Simulation summary

With PBE0, we obtain for Be4B (space group P4/nmm) a bulk modulus K of 142 GPa. When it is measured, the bulk modulus is 123 GPa (298 K, adiabatic).
Calculations on geikielite (MgTiO3) (space group R-3) with r2SCAN yield a bulk modulus K of 181 GPa. Experimentally, MgTiO3 (R-3) has a bulk modulus of 161 GPa (single crystal, high-pressure single-crystal X-ray diffraction).
With PET-MAD, Reuss's bound at 300 K, on a structure that the potential relaxed and DFT didn't, we obtain for cubic sodium sulfide a bulk modulus K of 27 GPa. When Na2S (Fm-3m) is measured, the bulk modulus is 49.4 GPa (antifluorite).
Calculations on Ba (space group Im-3m) with vdW-DF-cx yield a bulk modulus K of 9 GPa. In experiments on it, the bulk modulus is 10.3 GPa (bcc).
Calculations on kagome-staircase nickel orthovanadate with rVV10 yield a bulk modulus K of 134 GPa. Experimentally, it has a bulk modulus of 143 GPa (powder, high-pressure X-ray diffraction to 7.6 GPa).
With vdW-DF2, we obtain for cadmium silicon phosphide chalcopyrite a bulk modulus K of 62 GPa. Measurements on it find a bulk modulus of 97 GPa (chalcopyrite).
With rVV10, we obtain for lithium azide (space group No. 12) a bulk modulus K of 42 GPa. In experiments on it, the bulk modulus is 19.1 GPa (equation of state).
With r2SCAN, we obtain for rock salt europium selenide a bulk modulus K of 48 GPa. As measured, EuSe (Fm-3m) has a bulk modulus of 52 GPa (cubic).
With PBEsol, Reuss's bound at 300 K, on the crystal relaxed again in that, we obtain for TmZn (space group Pm-3m) a bulk modulus K of 70 GPa. Experimentally, it has a bulk modulus of 70.7 GPa (300 K).
Calculations on orthorhombic chromium arsenide with LDA yield a bulk modulus K of 174 GPa.
Calculations on magnesium plumbide (space group No. 225) with AM05 yield a bulk modulus K of 38 GPa. In the lab, Mg2Pb (Fm-3m) shows a bulk modulus of 38.6 GPa (Voigt average from measured stiffnesses).
With OFR2, we obtain for CaF2 (space group Fm-3m) a bulk modulus K of 91 GPa. In experiments on it, the bulk modulus is 88 GPa (cubic, polycrystal, 293 K).
With LAK, we obtain for boron suboxide (space group No. 166) a bulk modulus K of 234 GPa. Measurements on it find a bulk modulus of 230 GPa (polycrystal).
With PBE0, we obtain for hexavanadium tridecaoxide (space group No. 12) a bulk modulus K of 174 GPa.
Calculations on hexagonal lanthanum oxide (space group No. 164) with LAK yield a bulk modulus K of 118 GPa. In experiments on it, the bulk modulus is 102 GPa (powder, high-pressure X-ray diffraction).
With vdW-DF2, we obtain for ZrB12 (space group Fm-3m) a bulk modulus K of 218 GPa. As measured, ZrB12 (Fm-3m) has a bulk modulus of 234 GPa (from elastic constants measured at low temperature).